{"formula": "CsMg4PAs2", "sg": "P4/mmm, tetragonal", "case": "(100)-plane biaxial strain: -2%", "xc": "DD-PBE0", "calculated smallest valence-to-conduction band gap at the same k-point [eV]": 2.028}
{"formula": "BaPdO3", "sg": "P63/mmc", "xc": "OFR2", "formation enthalpy [eV atom⁻¹]": -1.62}
{"formula": "BaSn2S3", "sg": "I4/mmm, tetragonal", "xc": "r2SCAN", "hole eff. mass (directional harmonic avg.) [m0]": 0.139}
{"formula": "SrSnO3", "sg": "Cmcm, orthorhombic", "case": "uniaxial [100] strain of -0.8%", "xc": "CHGNet 0.3.0+D3(BJ) (machine-learned potential)", "V/N [A^3/atom]": 13.4, "observed": "unstrained SrSnO3 (Pnma): volume 13.07 Å³/atom (diffraction)"}
{"formula": "ordered Mg0.25Zn0.75O", "sg": "Cmmm, orthorhombic", "xc": "rigid-ion Morse (force field)", "V/N [A^3/atom]": 9.2}
{"formula": "Rh2Cd3In", "sg": "Fmmm, orthorhombic", "xc": "r2SCAN", "V/N [A^3/atom]": 20.8}
{"formula": "YZnPtGe2", "sg": "F222", "xc": "r2SCAN", "unit-cell parameter a [Å]": 5.806, "lattice parameter b [Å]": 5.807, "cell parameter along the c axis [Å]": 10.66, "volumetric mass density [g/cm3]": 9.140, "average nearest-neighbor distance [Å]": 2.606, "mean bond length at the Pt site for 4-fold coordination [Å]": 2.514}
{"formula": "Pd2CuSn4", "sg": "R-3m, rhombohedral", "case": "[0001], [1-100] shear strain component = +5.4%", "xc": "PBEsol", "density of states within about 0.2 eV of the Fermi energy [states/eV per atom]": 0.369, "elastic strain energy [meV per atom]": 7.230, "τ_shear [GPa]": 2.124}
{"formula": "NbPt2Cu", "sg": "Pmmm, orthorhombic", "case": "fixed WPt2Cu cell", "xc": "HISS+SOC", "density of states within about 0.2 eV of the Fermi energy [states/eV per atom]": 0.357, "average Fermi velocity [10⁵ m/s]": 7.921}
{"formula": "ordered Sn0.375Si0.125Ge0.5", "sg": "Cm, monoclinic", "case": "uniaxial [001] strain of +1.5%", "xc": "HSE06", "V/N [A^3/atom]": 27.2}
{"formula": "KNaLi2Be4Sb2P2", "sg": "Cm, monoclinic", "xc": "PET-OMAD-S (machine-learned potential)", "formation enthalpy [eV atom⁻¹]": -0.33}
{"formula": "GdTaO4", "sg": "P2/c", "case": "+1% biaxial strain in the (001) plane", "xc": "TASK", "total magnetic moment per atom [μB/atom]": 1.17, "observed": "unstrained GdTaO4 (C2/c): saturation moment per atom 1.147 μB (powder, saturating magnetisation at 2 K and 9 T)"}
{"formula": "Cu3Rh2Pt", "sg": "P3m1, trigonal", "xc": "SevenNet-l3i5 (machine-learned potential)", "min. optical phonon freq. at Γ (imag. as negative) [1/cm]": 47.77}
{"formula": "Pt6CuSb", "sg": "Fm-3m, cubic", "xc": "PBEsol", "bulk modulus K [GPa]": 239}
{"formula": "Cd3BeS3Te", "sg": "P3m1, trigonal", "xc": "r2SCAN", "remark": "doubtful: the gap is so narrow that the bands may be inverted", "CBM effective mass [m0]": 0.14}
{"formula": "HfSiO4", "sg": "I4_1/amd, tetragonal", "case": "under biaxial strain of +2% in the (100) plane, other dimensions fixed", "xc": "r2SCAN", "elastic strain energy [meV per atom]": 16.01, "⟨σ∥⟩ (tension positive) [GPa]": 11.32}
{"formula": "Ag3AuSe2", "sg": "R32", "case": "+2% uniaxial strain along [11-20], other dimensions held", "xc": "HSE06", "calculated smallest valence-to-conduction band gap at the same k-point [eV]": 1.213, "elastic strain energy [meV per atom]": 1.686, "longitudinal stress in uniaxial tension (+) or compression (−) [GPa]": 1.198, "observed": "unstrained Ag3AuSe2 (I4132): band gap 0.9 eV (powder, diffuse reflectance)"}
{"formula": "PdNiIn2", "sg": "P4/mmm, tetragonal", "xc": "vdW-DF-cx", "formation enthalpy [eV atom⁻¹]": -0.26}
{"formula": "Y4Sn2N", "sg": "I4/mmm, tetragonal", "xc": "r2SCAN+SOC", "V/N [A^3/atom]": 25.1}
{"formula": "MnTe", "sg": "Cmc2_1, orthorhombic", "case": "+2.4% strain along [100], no Poisson relaxation", "xc": "PBE0-1/3", "total magnetic moment per atom [μB/atom]": 0.00}
{"formula": "HgRhNiIn", "sg": "F-43m", "xc": "MACE-MPA-0 (machine-learned potential)", "remark": "without LO-TO splitting", "highest phonon wavenumber at q = 0 (without LO–TO splitting) [1/cm]": 158}
{"formula": "Ga2AlPAs2", "sg": "I-4m2, tetragonal", "xc": "GFN1-xTB (tight binding)", "remark": "without LO-TO splitting", "highest phonon wavenumber at q = 0 (without LO–TO splitting) [1/cm]": 352}
{"formula": "MnZnCo2Se4", "sg": "P-42m, tetragonal", "xc": "HSE06", "formation enthalpy [eV atom⁻¹]": -0.72}
{"formula": "CaAg4P2", "sg": "Cmmm, orthorhombic", "case": "P = 2.5 GPa", "xc": "MACE-MPA-0 (machine-learned potential)", "V/N [A^3/atom]": 18.2}